How well do first-principles methods describe C10H22N4O10 (C2)?

### Volume
| source | value | notes |
|---|---|---|
| measured | 8.73 Å³/atom | 130 K, diffraction |
| r2SCAN+rVV10 | 8.46 Å³/atom | calculated |